revM06 run on CuPt-ordered GaAlAs2 (R3m) finished: calculated bandgap = 3.18 eV
HSE03 run on WTa (Fd-3m) finished: calculated bandgap = 0.00 eV
HSE12s run on CuAu-ordered copper indium diselenide finished: calculated bandgap = 0.90 eV; vs experiment: CuInSe2 (chalcopyrite, I-42d): band gap 1.01 eV (300 K)
HSE06+D3 run on trigonal Ga2 In2 S3 Se1 (No. 156), P = 3 GPa finished: calculated bandgap = 1.84 eV
HSE06 run on L12 Fe3Ge, -1% [111] uniaxial strain finished: calculated bandgap = 0.00 eV
HSE06 run on orthorhombic Al1 As2 B1 (No. 31) finished: calculated bandgap = 1.04 eV
HSE12s run on rhombohedral ordered In0.125Ga0.875P (No. 160) finished: calculated bandgap = 1.91 eV
HSE06 run on InAl4P5 (Imm2), +2.25% shear strain between [100] and [001] finished: calculated bandgap = 2.10 eV
SG4 run on orthorhombic C3 Ir2 N1 Pb4 Pt2 (No. 69) finished: calculated bandgap = 0.00 eV
LDA (VWN) run on rock-salt tin monotelluride, +3% [110] uniaxial strain finished: calculated bandgap = 0.00 eV; vs experiment: unstrained SnTe (NaCl type, Fm-3m): band gap 0.18 eV (at L)
r²SCAN run on Rb2MoCl4Br2 (I4/mmm) (remark: doubtful: the gap is so narrow that the bands may be crossed or inverted) finished: calculated bandgap = 0.14 eV
r²SCAN run on tetragonal Au1 V1 Zr1 (No. 129), P = 2.5 GPa finished: calculated bandgap = 0.00 eV
HSE06 run on tetragonal Al2 Ni3 Pd1 Ti2 (No. 115), [001], [100] shear strain component = +3% finished: calculated bandgap = 0.00 eV
HSE06 run on rhombohedral Ga2 N1 P1 (No. 160), +1.5% (0001) biaxial strain finished: calculated bandgap = 0.00 eV
SOGGA run on orthorhombic Ge1 Ni1 Pt1 Si1 (No. 25), P = 2.5 GPa finished: calculated bandgap = 0.00 eV
HSE06 run on BaPb3O4 (I4mm), +0.75% uniaxial strain along [100] finished: calculated bandgap = 2.75 eV
GW (G0W0 from r2SCAN) run on trigonal Al1 Ge1 O3 (No. 162), P = 2.5 GPa finished: calculated bandgap = 6.45 eV
GAM run on Rb3Sc2AlSb3H3 (R3) finished: calculated bandgap = 1.51 eV
optB86b-vdW run on BaCu2O2 (I41/amd) finished: calculated bandgap = 1.43 eV
GGA-PBEsol run on orthorhombic As1 Ca1 Cd1 Sb1 Sr1 (No. 36), +2% [100] uniaxial strain finished: calculated bandgap = 0.60 eV
HSE06 run on rhombohedral ordered Sn0.5Ge0.5 (No. 166) finished: calculated bandgap = 0.00 eV
HSEsol run on tetragonal Al6 Rh4 Ta1 Ti1 (No. 139) finished: calculated bandgap = 0.00 eV
HSE06 run on Zn3V2O8 (P-1), at 15 GPa finished: calculated bandgap = 3.92 eV; vs experiment: Zn3V2O8 (Cmce) at ambient pressure: band gap 2.96 eV (powder, UV-vis absorption edge with integrating sphere)
HSE06 run on CuIn3N2S2 (P-4m2) finished: calculated bandgap = 0.00 eV